* WS2 (tungsten disulphide), 2D form, +4.5% uniaxial strain along the shortest lattice vector: Stillinger-Weber (force field) (remark: without LO-TO splitting) top optical phonon 486 cm-1
* Sn2PtS4Se2 [P3m1]: LDA volume 21.0 Å³/atom
* YOs3AlSi [P63/mmc]: r²SCAN density of states within about 0.4 eV of the Fermi level 0.866 states/eV per atom
* Cu3Fe [Fm-3m], using the Ni3Fe cell parameters: AM05 net moment 0.67 μB/atom
* zinc-blende cadmium sulphide: PBE volume 25.9 Å³/atom; vs lab value: volume = 24.81 Å³/atom (diffraction)
* PtZnO2 [P4/nmm], -0.75% biaxial strain in the (001) plane: SCAN (remark: doubtful) mean electron mass 0.27 m_e
* Al6P5N [P31m]: PBEsol calculated smallest direct gap 1.560 eV
* Ni2PAs [P-6m2], (0001) biaxial strain, ε = +2%: r²SCAN density of states within about 0.2 eV of the Fermi level 0.473 states/eV per atom
* W3MoS4Se4 [Pmm2], P = 1 GPa: GFN1-xTB (tight binding) (remark: doubtful: it relaxed to a cell whose proportions differ from the given one's by over 8%) volume 17.7 Å³/atom
* CoNi2Mn [P2/m]: SevenNet-l3i5 (machine-learned potential) (remark: without LO-TO splitting) top optical phonon 329 cm-1
* Y2ScInN4 [R3m]: r²SCAN+rVV10 calculated band gap 1.22 eV
* YLuAl2O6 [I-42m], at 5 GPa: PET-OMat-S (machine-learned potential) volume 9.9 Å³/atom
* GaB3As2Sb2 [P3m1], +0.8% uniaxial strain along [0001]: SevenNet-l3i5 (machine-learned potential) volume 18.0 Å³/atom
* MnCoNi6 [P4/mmm], (001) biaxial strain, ε = +1.5%: MACE-MPA-0 (machine-learned potential) volume 11.4 Å³/atom
* HfMo3N4 [P-3m1]: PBE volume 10.5 Å³/atom
* LiZnAs (lithium zinc arsenide) [F-43m], using the LiZnP cell parameters: PBE mean distance to the nearest neighbour 2.490 Å, mean distance from the As site to its 8 nearest neighbours 2.490 Å
* tetragonal hafnia, (100) biaxial strain, ε = -2.4%: HSE06@PBE calculated smallest direct gap 6.463 eV; vs lab value: unstrained HfO2 (monoclinic, P21/c): smallest direct gap = 5.61 eV (powder, 300 K, diffuse reflectance)
* Cs3NbAl2C3 [P-62m]: PBE energy of formation 0.50 eV/atom
* MoSnPt2S8 [C2/m]: PBE density of states within about 0.4 eV of the Fermi level 0.324 states/eV per atom, spin polarisation near the Fermi level 47.79 %, largest spin moment on one atom 1.466 μB
* Al2PAs [Pmn21]: PBEsol+D3(BJ) shear modulus (Hill average) 42.43 GPa, Young's modulus (Hill average) 108.9 GPa, Poisson's ratio (Hill average) 0.283, Vickers hardness (empirical estimate) 6.407 GPa, longitudinal speed of sound in a polycrystal 6.691 km/s
* SrMn2As2 [P-3m1], (0001) biaxial strain, ε = -1.6%: PBE strain normal to the (0001) plane 0.875 %
* MoP (molybdenum phosphide) [P-6m2]: r²SCAN (remark: without LO-TO splitting) top optical phonon 408 cm-1; vs lab value: highest zone-centre phonon = 409 cm⁻¹ (single crystal, Raman at room temperature)
* NaCrO2 (sodium chromite) [C2/m], (001) biaxial strain, ε = -3%: LDA net moment 0.00 μB/atom
* MgLaYO4 [I4mm], at 6 GPa: LDA calculated band gap 2.55 eV